Computed values

DFT (r2SCAN) predicts that Gd3Ru2In4 (space group P-6) has a bulk modulus of 82 GPa.
DFT (r2SCAN) gives Mg2NbN3 (space group C2/c) a bulk modulus of 155 GPa.
DFT (r2SCAN) gives Sc2RhIn (space group Fm-3m) a bulk modulus of 107 GPa.
DFT (r2SCAN) predicts that WAl5 (space group P6322) has a bulk modulus of 140 GPa.
r²SCAN+rVV10 predicts that Mo3Co3N (space group Fd-3m) has a bulk modulus of 264 GPa. As measured, it has a bulk modulus of 350 GPa (powder, X-ray diffraction in a diamond anvil cell).
DFT (r2SCAN) predicts that CaPd4Ga6 (space group P-6m2) has a bulk modulus of 111 GPa.
r²SCAN+U predicts that Ni7O8 (space group Fm-3m) has a bulk modulus of 191 GPa.
DFT (r2SCAN) predicts that Mn5Ge (space group P-3m1) has a bulk modulus of 82 GPa.
DFT (r2SCAN) predicts that BaMg3Ga2 (space group C2/m) has a bulk modulus of 39 GPa.
r²SCAN+rVV10 predicts that In4GeSb4 (space group I4/m) has a bulk modulus of 36 GPa.
r²SCAN+rVV10 predicts that Ba2Hf7O16 (space group R-3) has a bulk modulus of 201 GPa.
r²SCAN+rVV10 predicts that Tm2InTe (space group P4/mmm) has a bulk modulus of 68 GPa.
DFT (r2SCAN) predicts that MgV4Ru5 (space group P4/mmm) has a bulk modulus of 212 GPa.
r²SCAN+rVV10 predicts that Sb2AsSe2 (space group C2/m) has a bulk modulus of 32 GPa.
DFT-PBEsol predicts that V3Sb4 (space group C2/m) has a bulk modulus of 101 GPa.
r²SCAN+rVV10 gives Ag3Sn2 (space group Pnma) a bulk modulus of 81 GPa.
DFT (r2SCAN) predicts that Co7PdSi16 (space group Fm-3m) has a bulk modulus of 193 GPa.
DFT (r2SCAN) predicts that Lu4Hf3O12 (space group P-1) has a bulk modulus of 182 GPa.
DFT (r2SCAN) predicts that Sr3Ti2O6 (space group I4/mmm) has a bulk modulus of 127 GPa.
DFT (r2SCAN) gives SnGe2O6 (space group C2/c) a bulk modulus of 78 GPa.
DFT-PBEsol gives NbCoBe (space group Imma) a bulk modulus of 210 GPa.
r²SCAN+rVV10 predicts that CuAu-ordered GaSb0.5As0.5 has a bulk modulus of 64 GPa.
DFT (r2SCAN) predicts that YFe2GaC (space group Cmcm) has a bulk modulus of 127 GPa.
DFT (r2SCAN) gives Y6ZnBi2 (space group P-62m) a bulk modulus of 57 GPa.